First-principles data

formula	space group	system	method	remark	result	observed
Cu$_{2}$RhZr	Pmmn, no. 59	-	r2SCAN+rVV10	-	spin polarization of the current (negative for minority spin) 0.00 %; rms Fermi velocity 4.40 10⁵ m/s; lowest plasma frequency ω$_{p}$ along any direction 3.58 eV; resistivity–mean free path product 14.1 10⁻¹⁶ Ω m²; ρλ along the best axis 10.1 10⁻¹⁶ Ω m²; resistivity × electron MFP, worst axis 19.9 10⁻¹⁶ Ω m²	-
rhombohedral gadolinium chromium borate	-	-	r2SCAN	-	max. atomic moment 6.90 μB; magnetic polarization J 0.96 T; energy change from FM to the most stable non-FM ordering 1 meV per magnetic atom	-
imiterite (HgAg$_{2}$S$_{2}$)	-	-	r2SCAN+rVV10	-	volume per atom 20 A^3/atom	volume = 20.34 Å³/atom (diffraction)
zinc-blende GeSi	-	temperature: 300, mass of: Si, mass: 72.6	Boltzmann equation in r2SCAN+rVV10, with Si's mass set to 72.6	-	off-diagonal share of the phonon thermal conductivity at 300 K from r2SCAN Boltzmann transport with one atomic species assigned a different mass 1.00 %; four-phonon contribution to the total scattering rate of heat-carrying phonons at 300 K with one element's mass modified (BTE, r2SCAN) 8.0 %; κ-weighted median phonon MFP at 300 K with mass substitution on one element (Boltzmann transport, r2SCAN meta-GGA) 317.9 nm; r2SCAN phonon thermal conductivity in the a direction at 300 K from Boltzmann transport theory with one element's mass artificially altered 79.36 W/m·K; b-axis lattice thermal conductivity at 300 K (BTE, r2SCAN) with the atomic mass of one element changed 79.36 W/m·K; c-axis lattice thermal conductivity at 300 K from the Boltzmann transport equation in r2SCAN with the atomic mass of one element altered 79.36 W/m·K	-
La$_{2}$PbS$_{4}$	I$\bar{4}$2d, no. 122	-	r2SCAN	-	enthalpy of formation -2.0 eV/atom	-
Sc2Si3	Fdd2	-	r2SCAN	-	spin polarization of the current (negative for minority spin) 0.00 %; lowest plasma frequency ω$_{p}$ along any direction 2.45 eV; plasma frequency maximized over polarization directions 3.23 eV; resistivity–mean free path product 25.3 10⁻¹⁶ Ω m²; ρλ along the best axis 21.8 10⁻¹⁶ Ω m²; resistivity × electron MFP, worst axis 35.5 10⁻¹⁶ Ω m²	-
Ga$_{2}$ZnMg(101) surface	Pnma, no. 62	-	r2SCAN	perhaps lowered by a distortion	surface energy σ 0.8 J/m^2	-
double perovskite OsZnBa$_{2}$O$_{6}$	-	-	r2SCAN, with independent particles	-	film k at 365 nm 0.96; film refractive index at 365 nm 2.48	-